Within DFT-r2SCAN, CaHf(BO3)2 [R-3] is found to have a r2SCAN-calculated ε_inf of 3.19.
HgAg2SiS4 [I-42m, tetragonal] was studied in DFT-r2SCAN, where its E_form of the lowest-energy stoichiometric antisite pair equals 0.19 eV.
Within DFT-r2SCAN, the scandium copper germanide ScCuGe [Pnma, orthorhombic] is found to have a B0 of 114 GPa.
intermetallic La2Ag5Al5 [Pmmm, orthorhombic] was studied in DFT-PBEsol, where its B0 equals 95 GPa.
the mercury beryllium selenide HgBeSe2 [I-42d, tetragonal] was studied in G0W0 with spin-orbit coupling, where its calculated energy gap equals 2.05 eV.
A (110)-oriented surface of intermetallic Ni2VGa [Fm-3m, cubic] (no spin) was studied in DFT-r2SCAN, where its work function φ equals 4.67 eV.
Bi3CoNb12O36 [P1] was studied in DFT-r2SCAN (remark: the magnetic order is undecided), where its largest atom-resolved magnetic moment equals 2.77 μ_B, its saturation magnetization equals 0.07 T and its magnetic energy difference ΔE = E_other − EFM (lowest-energy other order) equals 0.0 meV per magnetic atom.
Within RPBE, a (010)-oriented surface of niobium telluride NbTe3 [Cmcm, orthorhombic] is found to have an Ead of H using RPBE of 0.57 eV.
A (100)-oriented surface of Cu(CO)(HSO4) [P21/c, monoclinic] was studied in r2SCAN+rVV10, where its ionization potential equals 6.47 eV.
CeIrSi3 [I4mm] was studied in DFT-r2SCAN, where its ΔHf equals -0.89 eV/atom.
the sodium cadmium tin sulfide Na2CdSnS4 [I-42m, tetragonal] was studied in r2SCAN+rVV10, where its ρ_calc equals 3.20 g/cc and its cohesive energy of the solid equals 3.33 eV/atom.
Within r2SCAN+rVV10, the lithium magnesium antimonide Li4MgSb2 [R-3m, rhombohedral] (remark: with most of the surface rearranged) is found to have an elongation of the equilibrium morphology of 1, a flatness of the Wulff construction of 1.044, a fraction of the Wulff shape covered by the predominant {hkl} family of 71 %, an average surface energy of the equilibrium crystal shape of 0.45 J m⁻², an E_form (5 nm NP) of -0.588 eV/atom and an ECS sphericity of 0.85.
Pb2Ti3O8 [C2/m] was studied in DFT-HSE06, where its calculated lowest direct bandgap equals 3.34 eV, its ρ_calc equals 6.18 g/cc and its ΔE vs. competing phases equals 13 meV per atom.
NaCa7O16 [P1, triclinic] was studied in r2SCAN0, where its ΔHf equals -1.94 eV/atom.
Within DFT-r2SCAN, the rubidium palladium selenide Rb2Pd3Se4 [Fddd, orthorhombic] is found to have a ΔHf of -0.83 eV/atom.
Within DFT-r2SCAN, Ti3O(PO4)3 [P21/m] is found to have a magnetic moment per atom of 0.00 Bohr magnetons per atom.
Within r2SCAN+U, a (100)-oriented surface of TiLuO3 perovskite is found to have a ΔE_H* (anion site) of 0.56 eV.
Within r2SCAN+rVV10, MgZn4S5 [I-4] is found to have an average volume per atom of 19.9 A^3/atom.
Within DFT-HSE06, Hg8Te7Se [F-43m, cubic] is found to have a calculated energy gap of 0.00 eV.
Within DFT-r2SCAN, a (110)-oriented surface of L21 AlTaCo2 is found to have a work function φ of 4.63 eV.
A (310)-oriented surface of intermetallic MgHf2Pt2 [P4/mbm, tetragonal] was studied in DFT-r2SCAN, where its surface energy γ equals 1.78 J m⁻².
Within DFT-HSE06, Hf3O3N2 [Cmcm, orthorhombic] is found to have an average volume per atom of 14.0 A^3/atom.
Within DFT-HSE06, LuYO2(O2) [Cm] is found to have a calculated lowest direct bandgap of 5.90 eV.
Within DFT-r2SCAN, fergusonite lanthanum niobate is found to have an average volume per atom of 14.0 A^3/atom. In experiments on it, the volume is 13.85 Å³/atom (diffraction).